Computed values

| Crystal | Space group | Case | Theory | Remark | Result | experimental value |
|---|---|---|---|---|---|---|
| Co4PtNi | P6/mmm | at 9 GPa | EAM (force field) | without LO-TO splitting | highest zone-center phonon 337 cm-1 | - |
| CuAu-ordered CuInS2 | P-4m2, tetragonal | - | DFT (LDA) | - | elastic constant C44 38.46 GPa; Poisson's ratio (Hill average) 0.348; longitudinal speed of sound in a polycrystal 4.956 km/s; transverse speed of sound in a polycrystal 2.391 km/s; elastic Debye temperature 294.3 K | CuInS2 (I-42d): Debye temperature = 264 K (bulk) |
| Cs1 F6 Ga1 Sn1 | P1, triclinic | -2.4% [001] uniaxial strain | DFT (r2SCAN) | doubtful; without LO-TO splitting | highest zone-center phonon 571 cm-1 | - |
| Fe1 Ru3 | C2/m, monoclinic | - | hybrid DFT (HSE06) | not the ground state | density of states within about 0.2 eV of the Fermi level 0.636 states/eV per atom; spin polarisation near the Fermi level 20.16 %; largest spin moment on one atom 3.467 μB | - |
| As2 Cd1 O6 Pb1 | R3, rhombohedral | cell parameters taken from CdSb2PbO6 | DFT (r2SCAN) | - | lowest optical phonon at the zone centre (negative if imaginary) 56.87 cm⁻¹; mean electronic relative permittivity 4.451; long-wavelength refractive index (mean over directions) 2.110 | - |
| Pt2 S3 Se3 Ta1 | P3m1, trigonal | -0.8% [1-100] uniaxial strain | rVV10 | - | density of states within about 0.2 eV of the Fermi level 0.277 states/eV per atom; energy relative to the unstrained cell 0.469 meV/atom; uniaxial stress, positive in tension -0.914 GPa | - |
| F6 Mn1 V1 | R-3, rhombohedral | - | DFT (r2SCAN) | - | volume 12.5 Å³/atom | - |
| In3AlP4 | R3m | - | optB88-vdW | - | volume 25.2 Å³/atom | - |
| C1 Cd1 Hf2 | R3m, rhombohedral | - | MACE-MPA-0 (machine-learned potential) | - | shear modulus (Hill average) 59.58 GPa; Young's modulus (Hill average) 151.4 GPa; elastic constant C11 220.7 GPa; elastic constant C12 88.16 GPa; elastic constant C13 54.24 GPa; elastic constant C33 171.2 GPa | - |
| ordered In0.8Al0.2Sb | I-4, tetragonal | - | PET-OMat-S (machine-learned potential) | without LO-TO splitting | highest zone-center phonon 275 cm-1 | - |
| Mg3ZnO4 | P3m1 | -1% uniaxial strain along [0001] | PBEsol on HSE06 bands with spin–orbit coupling | - | electron mobility at 300 K (mean over directions) 184.3 cm²/(V s); electron mobility at 300 K (along the stress) 134.6 cm²/(V s); electron mobility at 300 K (across the stress, on average) 209.1 cm²/(V s) | - |
| Ca2Ta2O7 | C2/m | - | r2SCAN+D3(BJ) | - | formation energy -3.28 eV/atom | - |
| CaCd2ZnSe4 | R3m | - | MACE-MPA-0 (machine-learned potential) | - | formation energy -0.90 eV/atom | - |
| Sr2AuAs | R3m | - | PET-MAD-S 1.6 (machine-learned potential) | - | bulk modulus 35 GPa | - |
| Cu2 O2 Sc1 Te2 Y1 | P4mm, tetragonal | - | MACE-MPA-0 (machine-learned potential) | without LO-TO splitting | highest zone-center phonon 458 cm-1 | - |
| Be1 Nb3 Ta2 | R-3m, rhombohedral | - | r2SCAN+rVV10 | doubtful: it includes the strain energy of another functional's geometry | formation energy 0.18 eV/atom | - |
| Al2 B2 Ca1 O7 | R32, rhombohedral | - | PET-MAD-S 1.6 (machine-learned potential) | without LO-TO splitting | highest zone-center phonon 1256 cm-1 | - |
| L12 NbRh3 | - | - | hybrid DFT (HSE06) | without LO-TO splitting | highest zone-center phonon 234 cm-1 | - |
| Ca1 Cu1 La1 Pt1 | P3m1, trigonal | - | DFT (LDA) | - | volume 23.6 Å³/atom | - |
| Na2ThBr2I4 | C2/m | - | DFT (PBEsol) | - | static dielectric constant 6.8 | - |
| Al3 In1 N6 Sc2 | P-3m1, trigonal | - | DFT (PBEsol) | without LO-TO splitting | highest zone-center phonon 734 cm-1 | - |
| ordered Mg0.25Hg0.75Te | P-43m, cubic | - | r2SCAN+rVV10 | - | volume 34.5 Å³/atom | - |
| Ba2 La1 Nb1 O6 | C2/m, monoclinic | - | DFT (LDA) | - | volume 15.5 Å³/atom | volume = 15.61 Å³/atom (300 K, diffraction) |
| Ag2 As1 Cu1 Te4 | I-4, tetragonal | - | DFT (PBEsol) | - | lowest optical phonon at the zone centre (negative if imaginary) 28.51 cm⁻¹ | - |
| Cu1 Hg1 Li1 Pb1 Te4 | I-4, tetragonal | - | DFT (PBEsol) | - | theoretical band gap 0.00 eV | - |
| In2 S1 Se2 | I4_1md, tetragonal | - | DFT (PBEsol) | - | electron effective mass 0.20 m_e | - |
| As1 F3 | Pna2_1, orthorhombic | at 3 gigapascals | HSE06+D3(BJ) | without LO-TO splitting | highest zone-center phonon 723 cm-1 | - |
| Mg2 Se2 Te3 Zn3 | R3m, rhombohedral | - | DFT (PBEsol) | - | electron effective mass 0.14 m_e | - |
| C2 Sc1 | P6/mmm, hexagonal | - | HSE03 | - | volume 8.2 Å³/atom | - |
| wurtzite SiGe | P63mc | -1.2% biaxial strain in the (0001) plane | M08-HX | - | theoretical smallest direct gap 3.649 eV | - |
| Cl4 Cs2 I2 Te1 | I4/mmm, tetragonal | at 1.5 gigapascals | DFT (r2SCAN) | - | static dielectric constant 7.9 | - |
| Pb1 S1 Se1 Zn1 | P6_3mc, hexagonal | - | rVV10 | - | formation energy -0.58 eV/atom | - |